Simulation summary

Formula; Symmetry; Case; experiment; Theory; Remark; Result
ordered Ga₀.₅Al₀.₅N(100) surface; Pmn2₁, orthorhombic; 9.5 Å thick film; -; HSE06@PBE; -; calculated smallest direct gap 3.567 eV
PtSe₄Sn; P2/m, monoclinic; -; -; PBEsol; doubtful; density of states within about 0.2 eV of the Fermi level 0.102 states/eV per atom
6H-CdI₂; P3m1, trigonal; 2D form, number of layers: 2; bulk CdI2 (P63mc): band gap 3.47 eV (an indirect gap, at an unstated temperature, from the absorption edge); PBE; -; calculated band gap 2.3 eV
rutile HfO₂; P4₂/mnm, tetragonal; -; -; r2SCAN; -; "lattice constant a 4.816 Å; lattice constant c 3.206 Å"
C₂NbTi; R3̄m, rhombohedral; tungsten incorporated on the titanium sublattice, 1 in every 7 substituted; -; r2SCAN; -; substitution energy 2.2 eV
cubic CTi₂; -; neutral carbon interstitial, C-rich environment, 24 atoms per supercell; -; PW91; doubtful: it includes the strain energy of another functional's geometry; formation energy -1.9 eV
ordered ZnS₀.₇₅Se₀.₂₅(112̄0) surface; P3m1, trigonal; 3.8 Å thick film; -; PBEsol; -; electron affinity 3.2 eV
Ag₃AuMg₄; Im3̄m, cubic; copper incorporated on the magnesium sublattice, 1 in every 16 substituted; -; PET-MAD-S 1.6 (machine-learned potential); -; substitution energy 0.9 eV
O₄SSeTiZr; -; 2D form; -; HSEsol; doubtful; ionization potential 6.4 eV
CaFe₂P₂(100) surface; I4/mmm, tetragonal; 5.7 Å thick film; -; PBEsol; -; work function 4.1 eV
cubic GeMg₂; -; neutral magnesium vacancy, Mg-rich environment, 24 atoms per supercell; -; r2SCAN; doubtful: it includes the strain energy of another functional's geometry; formation energy 1.9 eV
O₆Pb₂SnTi; Amm2, orthorhombic; neutral oxygen vacancy (site 5 of 5), 30-atom cell, chemical potentials of the pure elements; -; PBEsol; -; formation energy 2.8 eV